Computed values

Task: estimate the anisotropic Eliashberg theory in r2SCAN result for MgPd2In3 in P-4m2 (spin-orbit: if heavy).
Answer: superconducting transition temperature from anisotropic Eliashberg theory in r2SCAN, including any correction for spin-orbit coupling 0.0 K

Task: estimate the r2SCAN+U result for GdCu2O4 in C2/c.
Answer: magnetization M 0.00 μB per atom

Measurements on SmRh (Pm-3m) find a volume of 20.82 Å³/atom (diffraction).
Q: What does r2SCAN give for SmRh in Pm-3m?
A: The cell volume per atom is 21.1 Å^3/atom.

Q: What does Boltzmann equation in r2SCAN give for V2FeAg3O8 in C2/c, No. 15?
A: The relative coherence contribution to the lattice thermal conductivity at 300 K (BTE, r2SCAN) is 52.23 %.